Computed values

ordered TaGe₀.₅Si₁.₅ in Amm2, no. 38 by r²SCAN+rVV10 => formation energy per atom -0.32 eV atom⁻¹
Ag1 Cu1 F6 in P312, no. 149, shear strain of +1.2% between the [112̄0] and [11̄00] directions by SCAN+rVV10 => net magnetic moment μ 0.00 μB/atom
Al4 Hf1 Pt5 in P4/mmm, no. 123 by HISS => calculated VBM–CBM gap 0.00 eV
Ge4 Hf1 Ta4 Ti2 Zr1 in Amm2, no. 38, pressure: 4 GPa by r2SCAN => DOS near EF (about ±0.4 eV) 0.498 states/eV per atom
Ga6 Rh1 Sr1 in P4/mmm, no. 123 by r²SCAN+SOC => DOS near EF (about ±0.2 eV) 0.305 states/eV per atom
B2 CoGa in Pm-3m by MS2 => volume per atom 11.3 Å3/atom [lab value: volume 11.92 Å³/atom (diffraction)]
ZrTiSi in Fmmm by r2SCAN => formation energy per atom -0.73 eV atom⁻¹
ordered Sn₀.₁₂₅Ge₀.₂₅Si₀.₆₂₅ in P3m1, no. 156 by vdW-DF-cx => volume per atom 22.5 Å3/atom
As1 Fe1 Ni1 in P6̄2m, no. 189 by rev-vdW-DF2 (remark: not the ground state) => volume per atom 12.3 Å3/atom
Ga1 Sc3 Zn2 in P3̄m1, no. 164, +1.6% (0001) biaxial strain, out-of-plane dimension fixed by LDA => DOS near EF (about ±0.2 eV) 0.846 states/eV per atom
Al4 Sr1 Y1 in F4̄3m, no. 216, -1% isotropic strain within the (110) plane by PET-OMAD-S (machine-learned potential) => volume per atom 20.9 Å3/atom
Be3 Cd3 Se4 Te2 in P3m1, no. 156 by HSE06 => calculated min. direct gap 1.212 eV
As1 B4 P1 Sb2 in R3m, no. 160 by optB88-vdW => hole conductivity effective mass (directional harmonic mean) 0.239 m_e
monoclinic Cu₂SiS₃, ε_[001] = +1.2%, uniaxial by r2SCAN => lattice parameter along the a axis 6.313 Å, cell length b 11.05 Å, unit-cell edge length c 6.364 Å, ρ 3.973 g/cm^3, avg. NN distance rNN 2.179 Å, distance from sulfur to the closest atom in its first coordination shell 2.099 Å [lab value: Cu2SiS3 (low-temperature form, Cc): a = 5.29, c = 10.156 Å (298 K, on the paper's own axes); unstrained Cu2SiS3 (low-temperature, Cc): density 3.63 g/cm³]
N1 Zr2 in I4₁/amd, no. 141, +4.5% isotropic strain within the (001) plane by r2SCAN => lowest Γ-point phonon frequency excluding acoustic modes (imaginary reported as negative) 159.4 cm^-1
YTa2Rh3 in P4/mmm by LDA => formation energy per atom -0.47 eV atom⁻¹
Nb3B4 in Immm, +1.5% shear strain between [010] and [001] by HISS => calculated VBM–CBM gap 0.00 eV [lab value: unstrained Nb3B4 (Immm): band gap 0 eV (metallic, no gap)]
La1 S4 Tl2 Y1 in P2/m, no. 10 by HSE06 => calculated VBM–CBM gap 2.25 eV
Cs2SrMnI4Br2 in I4/mmm by HSE06 (remark: doubtful: the cell and its end members may not have kept one structure) => energy of mixing ΔE_mix (reference states: Cs₂SrMnBr₆ and Cs₂SrMnI₆, both in space group Fm3̄m) 1.288 meV/atom
GeSn4S5 in R-3m by MACE-MPA-0 (machine-learned potential) => B0 61 GPa
Br6 Fe1 In1 V1 in P312, no. 149 by r2SCAN (remark: not the ground state; doubtful: the run may have ended in a false, metastable or unconverged electronic or spin state) => DOS near EF (about ±0.2 eV) 0.741 states/eV per atom, spin polarisation in the vicinity of the Fermi level 17.35 %, max. atomic spin moment ms 3.739 Bohr magnetons
Au1 Ni2 Pt3 in P4/mmm, no. 123 by PET-OMat-S (machine-learned potential) (remark: without LO-TO splitting) => top zone-centre optical mode 234 cm^-1
HfTa2Nb3N6 in P-6m2 by PBEsol => formation energy per atom -1.38 eV atom⁻¹
Sr2Ca4P3At3 in C2/m by r²SCAN+D3(BJ) (remark: doubtful: it includes the strain energy of another functional's geometry) => energy of mixing ΔE_mix (reference states: Sr₂PAt and Ca₂PAt, both in space group R3̄m) 7.502 meV/atom
Cr1 Rh1 in Pmma, no. 51 by PBEsol => DOS near EF (about ±0.2 eV) 0.994 states/eV per atom, average electron speed at the Fermi level 3.522 10⁵ m/s
Cd3 Se4 Sn1 in I4̄2m, no. 121, ε_[100] = -1%, uniaxial by mBEEF => volume per atom 31.4 Å3/atom
cristobalite-type PNO in I2₁2₁2₁, no. 24, -2% isotropic strain within the (010) plane by HSE06+BSE => lowest direct exciton binding energy 0.975 eV, optical gap (lowest bright exciton) 6.187 eV, BSE refractive index at 589 nm 1.885
Sb2 Sc3 Se1 in Immm, no. 71, ε_[100] = -3.6%, uniaxial by PBEsol => calculated VBM–CBM gap 0.00 eV
Cs3RbTe4 in Pm by WC => calculated VBM–CBM gap 0.90 eV
Cd4 Sn1 Te5 in I4/mmm, no. 139 by TASK => calculated VBM–CBM gap 0.00 eV
Cu2 S2 Se2 Sn1 Zn1 in Fmm2, no. 42 by r2SCAN => ρ 5.173 g/cm^3, avg. NN distance rNN 2.352 Å, lattice parameter along the a axis 7.794 Å, cell length b 7.878 Å, unit-cell edge length c 11.15 Å, average distance from the Sn site to its 4 nearest neighbors 2.513 Å
Fe1 Pt2 Rh1 in I4̄m2, no. 119, pressure: 4 GPa by r²SCAN+rVV10 => volume per atom 13.9 Å3/atom